Task: estimate the r²SCAN+rVV10 result for ScNiMg (P-62m).
Answer: volume 17.4 Å³ per atom

Q: What does r²SCAN give for WVSi4 (P4/nmm, No. 129)?
A: The volume is 13.0 Å³ per atom.

Task: estimate the MS-PBEl result for Ga2O (P63mc).
Answer: volume 17.3 Å³ per atom

Task: estimate the HSE06 result for LaYAl2 (P4/mmm, No. 123).
Answer: volume 25.3 Å³ per atom

Q: What does PET-OMat-S (machine-learned potential) give for Fe8Co2SnGe (I4/mmm, No. 139)?
A: The volume is 12.3 Å³ per atom.

Q: What does PBEsol give for Au2CuSn (R3m, No. 160) (under biaxial strain of -1% in the (10-10) plane)?
A: The volume is 18.4 Å³ per atom.

Task: estimate the TM result for ordered RuGe0.2Si0.8 (P4/mmm, No. 123).
Answer: volume 12.6 Å³ per atom

Q: What does vdW-DF-cx give for V2Pd (P4/nmm) (at 2 GPa)?
A: The volume is 13.5 Å³ per atom.

Task: estimate the PBEsol result for HfTaPdSb3 (I212121, No. 24).
Answer: volume 20.7 Å³ per atom

Task: estimate the r²SCAN result for Pt2Ga2Al (P-3m1, No. 164).
Answer: volume 16.2 Å³ per atom

Task: estimate the PBEsol result for ZrNiGe (P-62m, No. 189).
Answer: volume 15.2 Å³ per atom

Q: What does CAM-B3LYP give for K3Lu3Se2S4 (C2/m, No. 12)?
A: The volume is 26.6 Å³ per atom.

Q: What does HSE06 give for ferroelectric LiNbO3 (R3c, No. 161) (at p = 3 GPa)?
A: The volume is 10.3 Å³ per atom.
As measured, LiNbO3 (R3c) at ambient pressure has a volume of 10.55 Å³/atom (diffraction).

Q: What does HSE06 give for NaScO2 (R-3m, No. 166) (at p = 12 GPa)?
A: The volume is 14.7 Å³ per atom.

Task: estimate the HSE06 result for Zr3Zn (Pm-3m, No. 221).
Answer: volume 20.6 Å³ per atom

Task: estimate the PET-MAD-S 1.6 (machine-learned potential) result for Ca4Po3Te (Pm-3m, No. 221) (under biaxial strain of +2.4% in the (001) plane).
Answer: volume 35.4 Å³ per atom

Task: estimate the r²SCAN result for TaAu (P4/nmm) (+1.2% uniaxial strain along [100]).
Answer: volume 17.7 Å³ per atom

Task: estimate the PBEsol result for Zr2As (I4/mmm, No. 139) (at p = 16 GPa).
Answer: volume 17.3 Å³ per atom

Task: estimate the r²SCAN result for NbTi3Sb2P2 (P3m1, No. 156) (uniaxial strain ∥ [0001]: +1.5%).
Answer: volume 18.3 Å³ per atom

Q: What does r²SCAN give for VGe2 (Fddd, No. 70)?
A: The volume is 14.5 Å³ per atom.

Q: What does HSE06 give for Zr3MoPd2Si3 (Amm2, No. 38)?
A: The volume is 16.4 Å³ per atom.

Q: What does r²SCAN give for ZrTiTa4Mo6 (C2/m)?
A: The volume is 16.8 Å³ per atom.

Task: estimate the PET-OMat-S (machine-learned potential) result for beta-MoB2.
Answer: volume 9.2 Å³ per atom
Experiment gives MoB2 (P6/mmm) a volume of 8.27 Å³/atom (diffraction).

Q: What does PET-MAD-S 1.6 (machine-learned potential) give for KRb2Cu3P2 (R-3m, No. 166)?
A: The volume is 25.4 Å³ per atom.

Q: What does PBEsol+D3(BJ)-ATM give for MgB2GeN4 (I-42m) (at 16 GPa)?
A: The volume is 7.9 Å³ per atom.

Q: What does EAM (force field) give for CoPdNi4 (Cmmm, No. 65)?
A: The volume is 11.7 Å³ per atom.

Q: What does GFN1-xTB (tight binding) give for Ge5Sn (I-4m2)?
A: The volume is 25.5 Å³ per atom.

Q: What does LDA give for γ-CuI (F-43m) (at 2 GPa)?
A: The volume is 24.5 Å³ per atom.
Experimentally, CuI (F-43m) at ambient pressure has a volume of 29.08 Å³/atom (diffraction).

Q: What does r²SCAN give for Sc2PtO2 (I4/mmm, No. 139)?
A: The volume is 14.3 Å³ per atom.

Task: estimate the PBEsol result for TiMo2 (Cmme, No. 67).
Answer: volume 15.6 Å³ per atom

Task: estimate the PBEsol result for Hf2RhAu3 (P4mm, No. 99) (uniaxial strain ∥ [110]: +0.5%).
Answer: volume 17.5 Å³ per atom

Q: What does HSE06 give for ordered MoGe0.25Sn0.75 (P-6m2, No. 187)?
A: The volume is 17.8 Å³ per atom.